DFT results

rock-salt AgBr [Fm-3m, no. 225] | GFN1-xTB (tight binding) (remark: without LO-TO splitting) | highest zone-center phonon: 65 cm-1 [experimental value: highest zone-centre phonon 79 cm⁻¹ (290 K, far-infrared reflection)]